Relaxed structures from a DFT study of N on Ge's site in GeSi (F-43m)

They can include metastable forms and reference structures, such as a clean host or a free molecule. Learned potentials proposed many of the starting structures, and made any amorphous part.

A periodic cell (Ge26NSi27, charge -2, net moment 1 μB), relaxed in HSE06:
54
Lattice="-8.3202 0 8.3202 0 8.3202 8.3202 -8.3202 8.3202 0" pbc="T T T"
Ge -2.554 2.559 0.073
Si -4.18 4.173 4.129
Si -6.973 6.954 4.06
Si -9.693 9.712 4.103
Ge -2.811 2.724 5.497
Ge -5.557 5.606 5.482
Ge -0.058 5.555 5.521
Ge -8.324 8.314 5.517
Ge -8.234 2.565 5.756
Si -4.128 6.99 6.841
Si -6.891 4.207 6.9
Si -9.704 6.926 6.925
Si -12.523 9.71 6.934
Si -6.925 9.693 6.922
Si -9.744 12.443 6.885
Si -8.8 1.166 7.831
N -8.584 16.009 8.05
Ge -5.482 2.884 8.328
Ge -8.309 5.538 8.323
Ge -2.789 5.553 8.252
Ge -11.112 8.313 8.307
Ge -5.524 8.292 8.304
Ge -8.332 11.075 8.299
Ge -5.587 13.832 8.268
Si -9.546 15.28 9.384
Si -15.418 9.928 9.53
Si -9.733 4.206 9.738
Si -6.916 6.928 9.716
Si -12.57 6.956 9.658
Si -4.114 9.641 9.731
Si -9.708 9.692 9.707
Si -6.915 12.433 9.713
Si -12.411 12.532 9.742
Ge -14.028 8.41 10.924
Ge -8.361 13.831 11.04
Ge -10.96 16.535 10.998
Ge -8.3 2.887 11.145
Ge -11.148 5.606 11.072
Ge -8.326 8.293 11.11
Ge -5.532 11.029 11.097
Ge -11.095 11.058 11.122
Ge -13.819 13.896 11.131
Si -12.52 9.625 12.432
Si -9.79 6.99 12.503
Si -6.896 9.641 12.519
Si -15.209 12.535 12.539
Si -12.415 15.266 12.531
Si -9.651 12.354 12.568
Ge -13.83 11.06 13.856
Ge -11.063 13.789 13.884
Ge -10.988 8.515 13.963
Ge -13.947 16.532 13.988
Si -12.379 12.354 15.297
Si -15.562 15.281 15.405

A periodic cell (Ge26NSi27, charge -3), relaxed in HSE06 with forces of up to 0.11 eV/Å left:
54
Lattice="-8.3202 0 8.3202 0 8.3202 8.3202 -8.3202 8.3202 0" pbc="T T T"
Ge -5.484 5.518 0.041
Ge -5.489 2.735 2.83
Ge -8.28 5.515 2.838
Si -6.865 7.011 4.098
Si -9.68 9.739 4.12
Si -4.134 4.215 4.186
Ge -11.099 5.572 5.54
Ge -8.305 8.319 5.52
Ge -11.096 11.07 5.544
Ge -8.317 2.844 5.594
Ge -5.512 5.635 5.559
Ge -8.301 13.887 5.589
Si -6.857 4.205 6.947
Si -9.694 6.957 6.943
Si -4.064 7.005 6.93
Si -6.914 9.715 6.926
Si -9.712 12.477 6.929
Si -12.517 9.739 6.962
Ge -11.048 2.841 8.322
Ge -8.304 5.554 8.335
Ge -11.116 8.319 8.334
Ge -5.5 8.341 8.333
Ge -8.3 11.095 8.339
Ge -11.053 13.885 8.342
Ge -14.027 10.95 8.396
N -8.049 15.8 8.597
Si -15.961 9.283 8.998
Si -9.399 15.183 9.541
Si -6.916 6.966 9.725
Si -9.713 9.716 9.727
Si -4.074 9.723 9.719
Si -12.53 12.452 9.662
Si -9.695 4.206 9.779
Si -12.539 7.013 9.773
Si -6.879 12.456 9.761
Ge -14.099 8.555 10.857
Ge -16.568 10.954 10.933
Ge -10.944 16.572 11
Ge -11.081 5.635 11.128
Ge -8.306 8.344 11.141
Ge -11.138 11.095 11.101
Ge -13.86 13.854 11.103
Si -12.53 9.643 12.43
Si -15.301 12.453 12.434
Si -9.725 12.478 12.489
Si -12.491 15.298 12.472
Si -9.71 7.006 12.576
Si -6.92 9.725 12.567
Ge -13.859 11.094 13.822
Ge -10.974 8.517 13.987
Ge -13.959 16.575 14.02
Si -12.472 12.478 15.235
Si -9.435 9.781 15.524
Si -15.423 15.187 15.566

A periodic cell (Ge26NSi27, net moment 1 μB), relaxed in HSE06 with forces of up to 0.16 eV/Å left:
54
Lattice="-8.3202 0 8.3202 0 8.3202 8.3202 -8.3202 8.3202 0" pbc="T T T"
Ge -2.737 2.735 0.035
N -0.292 0.278 0.298
Ge -2.742 0.036 2.742
Ge -0.031 2.739 2.737
Ge -8.313 5.633 2.686
Ge -5.64 8.303 2.683
Ge -5.575 2.795 2.792
Ge -2.785 5.568 2.788
Si -4.166 4.175 4.167
Si -6.934 6.932 4.157
Si -9.727 9.737 4.186
Ge -5.548 5.552 5.55
Ge -8.321 8.321 5.538
Ge -2.789 2.795 5.575
Ge -2.677 8.307 5.648
Ge -8.291 2.67 5.657
Si -6.932 4.17 6.932
Si -9.698 6.93 6.924
Si -4.153 6.933 6.933
Si -12.49 9.689 6.924
Si -6.926 9.703 6.927
Si -9.683 12.502 6.925
Ge -5.651 2.673 8.292
Ge -8.319 5.544 8.325
Ge -2.683 5.636 8.314
Ge -11.089 8.309 8.312
Ge -5.535 8.321 8.321
Ge -8.312 11.089 8.311
Si -15.59 9.54 9.531
Si -9.544 15.602 9.543
Si -9.722 4.189 9.723
Si -12.488 6.931 9.689
Si -6.921 6.935 9.703
Si -9.695 9.699 9.697
Si -4.188 9.736 9.73
Si -12.45 12.448 9.669
Si -6.926 12.498 9.685
Ge -13.839 13.83 11.045
Ge -8.313 8.309 11.096
Ge -11.078 11.074 11.088
Si -15.207 12.416 12.414
Si -12.412 15.2 12.411
Si -9.688 6.929 12.495
Si -12.462 9.675 12.464
Si -6.921 9.687 12.495
Si -9.665 12.455 12.459
Ge -13.843 11.055 13.849
Ge -16.606 13.803 13.797
Ge -11.049 13.833 13.843
Ge -13.794 16.601 13.797
Si -15.122 15.133 15.123
Si -12.414 12.42 15.217
Si -9.523 9.535 15.604
Ge -13.8 13.806 16.615

A periodic cell (Ge26NSi27, charge -3, net moment 2 μB), relaxed in HSE06 with forces of up to 0.22 eV/Å left:
54
Lattice="-8.3202 0 8.3202 0 8.3202 8.3202 -8.3202 8.3202 0" pbc="T T T"
Si -6.969 6.989 4.045
Si -4.196 4.196 4.124
Si -9.716 9.728 4.071
Ge -2.838 2.721 5.483
Ge -0.064 5.531 5.506
Ge -5.574 5.63 5.482
Ge -8.346 8.331 5.497
Ge -8.305 2.62 5.723
Si -4.12 6.996 6.843
Si -6.923 4.224 6.88
Si -9.727 6.945 6.912
Si -12.568 9.725 6.925
Si -6.935 9.702 6.909
Si -9.765 12.438 6.875
N -8.62 15.959 8.024
Ge -10.921 2.621 8.32
Ge -5.548 2.881 8.326
Ge -2.814 5.53 8.256
Ge -8.329 5.557 8.315
Ge -11.143 8.328 8.295
Ge -5.525 8.307 8.298
Ge -8.349 11.074 8.294
Ge -5.625 13.869 8.276
Si -9.564 15.265 9.37
Si -15.498 9.879 9.461
Si -9.769 4.221 9.715
Si -12.597 6.988 9.672
Si -6.933 6.95 9.71
Si -9.734 9.7 9.708
Si -4.12 9.695 9.7
Si -12.449 12.512 9.736
Si -6.942 12.459 9.7
Ge -14.024 8.482 10.937
Ge -8.365 13.864 11.022
Ge -10.982 16.548 10.955
Ge -8.316 2.883 11.089
Ge -11.159 5.63 11.067
Ge -8.345 8.305 11.119
Ge -5.551 11.05 11.087
Ge -11.102 11.076 11.138
Ge -13.838 13.904 11.124
Si -9.801 6.995 12.525
Si -12.476 9.633 12.488
Si -6.935 9.692 12.519
Si -9.656 12.41 12.546
Si -15.227 12.512 12.512
Si -12.445 15.317 12.512
Ge -13.826 11.079 13.86
Ge -11.098 13.819 13.863
Ge -10.925 8.531 14.041
Ge -14.004 16.544 13.98
Si -12.42 12.417 15.306
Si -15.593 15.266 15.402
Si -8.928 9.431 16.036

A periodic cell (Ge26NSi27, charge -3), relaxed in HSE06 with forces of up to 0.30 eV/Å left:
54
Lattice="-8.3202 0 8.3202 0 8.3202 8.3202 -8.3202 8.3202 0" pbc="T T T"
Si -4.189 4.213 4.133
Si -6.938 7.008 4.067
Si -9.718 9.727 4.076
Ge -2.836 2.734 5.487
Ge -0.05 5.519 5.488
Ge -5.563 5.634 5.508
Ge -8.337 8.345 5.503
Si -6.946 4.209 6.866
Si -9.727 6.967 6.914
Si -4.116 7.013 6.872
Si -12.565 9.725 6.924
Si -6.936 9.725 6.912
Si -9.767 12.451 6.875
N -8.591 15.81 8.044
Ge -5.589 2.844 8.32
Ge -2.831 5.522 8.271
Ge -8.339 5.556 8.304
Ge -11.138 8.344 8.305
Ge -5.538 8.325 8.306
Ge -8.341 11.104 8.301
Ge -5.59 13.889 8.298
Si -9.543 15.198 9.395
Si -15.513 9.786 9.451
Si -9.78 4.207 9.694
Si -12.574 7.006 9.703
Si -6.949 6.955 9.697
Si -9.729 9.725 9.707
Si -4.132 9.734 9.679
Si -12.487 12.487 9.722
Si -6.928 12.48 9.712
Ge -2.685 8.261 10.948
Ge -13.981 8.512 10.979
Ge -8.341 13.892 11.05
Ge -8.323 2.847 11.052
Ge -11.134 5.633 11.079
Ge -5.542 5.574 11.1
Ge -8.339 8.326 11.108
Ge -11.101 11.1 11.134
Ge -5.547 11.071 11.095
Si -9.772 7.012 12.529
Si -12.43 9.651 12.533
Si -6.961 9.735 12.512
Si -15.239 12.486 12.474
Si -9.658 12.452 12.527
Si -12.47 15.295 12.491
Ge -13.828 11.1 13.862
Ge -11.1 13.851 13.859
Ge -8.382 10.95 14.028
Ge -14.012 16.579 13.957
Ge -10.869 8.542 14.098
Si -12.431 12.451 15.301
Si -15.561 15.193 15.413
Si -8.98 9.262 15.984
Ge -10.934 10.944 16.576

A periodic cell (Ge26NSi27, charge +1), relaxed in DD-RSH-CAM with forces of up to 0.15 eV/Å left:
54
Lattice="-8.3202 0 8.3202 0 8.3202 8.3202 -8.3202 8.3202 0" pbc="T T T"
Ge -2.709 2.716 0.025
Ge -5.592 5.596 0.02
Ge -2.723 0.026 2.719
Ge -0.025 2.718 2.712
Ge -8.305 5.594 2.729
Ge -5.598 8.291 2.724
Ge -5.544 2.771 2.776
Ge -2.774 5.541 2.779
Si -4.158 4.16 4.159
Si -6.933 6.933 4.169
Si -9.708 9.715 4.164
Ge -2.774 2.773 5.546
Ge -5.541 5.54 5.542
Ge -8.32 8.319 5.547
Ge -5.599 0.026 5.602
Ge -8.294 2.719 5.608
Ge -0.012 5.596 5.593
Ge -2.72 8.293 5.598
Ge -5.549 11.087 5.551
Si -6.932 4.176 6.932
Si -9.706 6.939 6.933
Si -4.168 6.936 6.93
Si -12.473 9.716 6.934
Si -6.936 9.71 6.936
Si -9.709 12.486 6.93
Ge -5.608 2.717 8.293
Ge -8.32 5.547 8.32
Ge -2.731 5.595 8.302
Ge -11.091 8.318 8.322
Ge -5.546 8.318 8.319
Ge -8.32 11.096 8.32
N -8.315 16.63 8.322
Si -15.454 9.509 9.504
Si -9.513 15.459 9.51
Si -9.707 4.175 9.708
Si -12.471 6.934 9.71
Si -6.933 6.94 9.707
Si -9.703 9.711 9.705
Si -4.165 9.716 9.705
Si -12.475 12.482 9.718
Si -6.931 12.482 9.712
Ge -8.32 8.319 11.095
Ge -11.09 11.086 11.092
Ge -13.865 13.865 11.096
Si -9.705 6.934 12.475
Si -12.482 9.719 12.479
Si -6.933 9.715 12.477
Si -15.241 12.483 12.485
Si -9.717 12.485 12.475
Si -12.48 15.255 12.483
Ge -11.094 13.865 13.867
Si -12.487 12.486 15.246
Si -9.505 9.509 15.455
Si -15.45 15.464 15.454

A periodic cell (Ge26NSi27, charge -1), relaxed in DD-RSH-CAM with forces of up to 0.19 eV/Å left:
54
Lattice="-8.3202 0 8.3202 0 8.3202 8.3202 -8.3202 8.3202 0" pbc="T T T"
Ge -2.543 2.549 0.088
Si -4.183 4.17 4.127
Si -6.976 6.956 4.058
Si -9.677 9.725 4.113
Ge -2.817 2.722 5.492
Ge -5.559 5.607 5.472
Ge -0.085 5.559 5.516
Ge -8.323 8.309 5.518
Ge -8.217 2.555 5.765
Si -4.136 6.998 6.83
Si -6.892 4.216 6.901
Si -9.704 6.929 6.927
Si -6.929 9.694 6.917
Si -9.748 12.432 6.881
Si -12.515 9.723 6.952
Si -8.768 1.187 7.86
N -8.58 16.017 8.05
Ge -2.794 5.558 8.223
Ge -5.475 2.909 8.334
Ge -8.311 5.54 8.321
Ge -11.112 8.308 8.309
Ge -5.532 8.291 8.295
Ge -8.337 11.069 8.294
Ge -5.579 13.807 8.291
Si -9.532 15.242 9.371
Si -15.403 9.948 9.546
Si -9.734 4.214 9.736
Si -6.92 6.931 9.71
Si -12.573 6.958 9.657
Si -4.119 9.629 9.723
Si -9.713 9.693 9.703
Si -6.915 12.408 9.714
Si -12.398 12.554 9.75
Ge -14.038 8.405 10.915
Ge -8.341 13.806 11.05
Ge -10.948 16.566 11.002
Ge -11.159 5.606 11.07
Ge -8.333 8.291 11.1
Ge -5.528 11.019 11.099
Ge -11.096 11.059 11.116
Ge -13.824 13.907 11.126
Ge -8.296 2.912 11.153
Si -12.543 9.64 12.41
Si -9.799 6.997 12.493
Si -6.903 9.63 12.511
Si -12.407 15.238 12.541
Si -9.649 12.338 12.571
Si -15.2 12.556 12.551
Ge -11.021 8.522 13.927
Ge -13.836 11.062 13.856
Ge -11.051 13.773 13.897
Ge -13.945 16.564 14.001
Si -12.377 12.338 15.299
Si -15.575 15.242 15.419

A periodic cell (Ge26NSi27, charge -2, net moment 1 μB), relaxed in DD-RSH-CAM with forces of up to 0.20 eV/Å left:
54
Lattice="-8.3202 0 8.3202 0 8.3202 8.3202 -8.3202 8.3202 0" pbc="T T T"
Ge -2.549 2.548 0.065
Si -4.18 4.175 4.129
Si -6.975 6.955 4.057
Si -9.691 9.713 4.101
Ge -2.813 2.721 5.495
Ge -5.557 5.61 5.481
Ge -0.059 5.557 5.52
Ge -8.324 8.314 5.517
Ge -8.242 2.554 5.762
Si -4.126 6.997 6.841
Si -6.894 4.206 6.896
Si -9.705 6.927 6.924
Si -12.525 9.711 6.936
Si -6.925 9.695 6.922
Si -9.745 12.442 6.884
Si -8.798 1.156 7.834
N -8.585 16.006 8.049
Ge -2.79 5.555 8.25
Ge -5.483 2.885 8.33
Ge -8.311 5.535 8.321
Ge -11.112 8.313 8.307
Ge -5.527 8.292 8.304
Ge -8.332 11.076 8.299
Ge -5.586 13.832 8.263
Si -9.54 15.28 9.38
Si -15.421 9.924 9.527
Si -9.738 4.205 9.734
Si -6.918 6.925 9.715
Si -12.573 6.957 9.656
Si -4.114 9.639 9.73
Si -9.708 9.694 9.707
Si -6.915 12.435 9.713
Si -12.409 12.535 9.745
Ge -14.03 8.413 10.922
Ge -8.366 13.831 11.04
Ge -10.955 16.533 10.995
Ge -8.298 2.889 11.144
Ge -11.149 5.61 11.072
Ge -8.326 8.293 11.108
Ge -5.533 11.029 11.096
Ge -11.093 11.058 11.125
Ge -13.817 13.9 11.133
Si -12.521 9.625 12.432
Si -9.791 6.997 12.505
Si -6.897 9.64 12.519
Si -15.206 12.537 12.541
Si -12.412 15.268 12.534
Si -9.645 12.351 12.572
Ge -13.828 11.061 13.858
Ge -11.063 13.785 13.885
Ge -10.98 8.53 13.971
Ge -13.95 16.529 13.994
Si -12.375 12.35 15.303
Si -15.566 15.28 15.411

A periodic cell (Ge26NSi27, charge -3), relaxed in DD-RSH-CAM with forces of up to 0.19 eV/Å left:
54
Lattice="-8.3202 0 8.3202 0 8.3202 8.3202 -8.3202 8.3202 0" pbc="T T T"
Ge -5.489 5.517 0.045
Ge -5.485 2.728 2.834
Ge -8.276 5.514 2.833
Si -6.874 7.016 4.102
Si -9.68 9.732 4.118
Si -4.134 4.213 4.186
Ge -11.104 5.573 5.537
Ge -8.308 8.323 5.53
Ge -11.098 11.064 5.542
Ge -8.316 2.846 5.594
Ge -5.509 5.639 5.556
Ge -8.299 13.885 5.593
Si -6.855 4.209 6.948
Si -9.695 6.949 6.941
Si -4.066 7.005 6.939
Si -6.913 9.721 6.929
Si -9.714 12.47 6.928
Si -12.519 9.732 6.963
Ge -11.048 2.842 8.323
Ge -8.303 5.554 8.336
Ge -11.105 8.323 8.331
Ge -5.505 8.342 8.334
Ge -8.3 11.097 8.339
Ge -11.049 13.883 8.344
Ge -14.034 10.941 8.399
N -8.048 15.808 8.597
Si -15.963 9.28 8.996
Si -9.393 15.189 9.535
Si -6.915 6.965 9.726
Si -9.71 9.722 9.728
Si -4.076 9.72 9.716
Si -12.536 12.453 9.659
Si -9.694 4.21 9.781
Si -12.534 7.017 9.764
Si -6.876 12.445 9.764
Ge -14.1 8.557 10.856
Ge -16.564 10.947 10.925
Ge -10.942 16.567 10.992
Ge -11.084 5.639 11.131
Ge -8.305 8.344 11.137
Ge -11.137 11.099 11.098
Ge -13.859 13.856 11.104
Si -12.527 9.647 12.433
Si -15.304 12.453 12.428
Si -9.724 12.482 12.489
Si -12.492 15.304 12.47
Si -9.701 7.006 12.575
Si -6.923 9.723 12.567
Ge -13.862 11.099 13.822
Ge -10.97 8.512 13.991
Ge -13.968 16.57 14.022
Si -12.472 12.482 15.236
Si -9.432 9.781 15.526
Si -15.428 15.193 15.572

A periodic cell (Ge26NSi27, net moment 1 μB), relaxed in DD-RSH-CAM with forces of up to 0.30 eV/Å left:
54
Lattice="-8.3202 0 8.3202 0 8.3202 8.3202 -8.3202 8.3202 0" pbc="T T T"
Ge -2.732 2.731 0.03
N -0.285 0.27 0.291
Ge -2.739 0.029 2.739
Ge -0.026 2.735 2.732
Ge -8.319 5.635 2.683
Ge -5.644 8.307 2.681
Ge -5.576 2.795 2.792
Ge -2.786 5.568 2.788
Si -4.166 4.175 4.168
Si -6.935 6.931 4.155
Si -9.727 9.737 4.183
Ge -5.548 5.553 5.549
Ge -8.322 8.322 5.536
Ge -2.789 2.795 5.576
Ge -8.293 2.668 5.661
Ge -2.675 8.31 5.652
Si -6.931 4.171 6.933
Si -9.698 6.931 6.923
Si -4.152 6.932 6.934
Si -12.492 9.691 6.926
Si -6.926 9.703 6.927
Si -9.684 12.504 6.926
Ge -5.655 2.671 8.295
Ge -8.32 5.543 8.326
Ge -2.681 5.638 8.319
Ge -11.089 8.309 8.313
Ge -5.534 8.321 8.321
Ge -8.312 11.091 8.311
Si -15.59 9.534 9.523
Si -9.537 15.604 9.536
Si -9.723 4.187 9.723
Si -12.489 6.933 9.691
Si -6.921 6.935 9.703
Si -9.695 9.7 9.698
Si -4.186 9.736 9.731
Si -12.449 12.446 9.664
Si -6.928 12.501 9.686
Ge -13.838 13.829 11.043
Ge -8.313 8.309 11.096
Ge -11.08 11.075 11.089
Si -15.207 12.417 12.413
Si -12.414 15.199 12.413
Si -9.69 6.931 12.496
Si -12.461 9.671 12.464
Si -6.924 9.69 12.496
Si -9.66 12.452 12.459
Ge -13.842 11.054 13.849
Ge -16.605 13.807 13.801
Ge -11.046 13.831 13.842
Ge -13.799 16.601 13.802
Si -15.135 15.145 15.136
Si -12.413 12.42 15.216
Si -9.514 9.528 15.604
Ge -13.803 13.81 16.614

A periodic cell (Ge26NSi27, charge -3, net moment 2 μB), relaxed in DD-RSH-CAM with forces of up to 0.26 eV/Å left:
54
Lattice="-8.3202 0 8.3202 0 8.3202 8.3202 -8.3202 8.3202 0" pbc="T T T"
Si -6.973 6.988 4.043
Si -4.198 4.193 4.123
Si -9.716 9.728 4.072
Ge -2.841 2.717 5.48
Ge -0.065 5.529 5.508
Ge -5.571 5.633 5.479
Ge -8.345 8.331 5.497
Ge -8.307 2.61 5.733
Si -6.923 4.227 6.878
Si -9.73 6.949 6.91
Si -4.124 7.001 6.852
Si -12.566 9.725 6.924
Si -6.939 9.705 6.91
Si -9.767 12.433 6.873
N -8.62 15.959 8.024
Ge -10.911 2.609 8.318
Ge -5.546 2.88 8.324
Ge -2.812 5.528 8.254
Ge -8.334 5.557 8.31
Ge -11.143 8.328 8.297
Ge -5.536 8.309 8.303
Ge -8.348 11.078 8.295
Ge -5.627 13.864 8.271
Si -9.558 15.267 9.363
Si -15.498 9.878 9.462
Si -9.77 4.225 9.714
Si -6.934 6.941 9.71
Si -12.599 6.986 9.668
Si -9.733 9.703 9.704
Si -4.121 9.692 9.699
Si -12.451 12.516 9.738
Si -6.941 12.458 9.701
Ge -14.024 8.481 10.936
Ge -8.37 13.862 11.02
Ge -10.976 16.549 10.951
Ge -8.319 2.883 11.091
Ge -11.162 5.632 11.071
Ge -8.34 8.308 11.11
Ge -5.553 11.046 11.085
Ge -11.099 11.079 11.134
Ge -13.834 13.91 11.129
Si -9.792 7 12.52
Si -12.478 9.641 12.487
Si -6.936 9.689 12.519
Si -15.225 12.517 12.509
Si -12.443 15.323 12.515
Si -9.653 12.408 12.552
Ge -13.83 11.083 13.864
Ge -11.098 13.82 13.863
Ge -10.924 8.533 14.042
Ge -14.007 16.545 13.987
Si -12.413 12.414 15.309
Si -15.599 15.268 15.407
Si -8.921 9.422 16.043
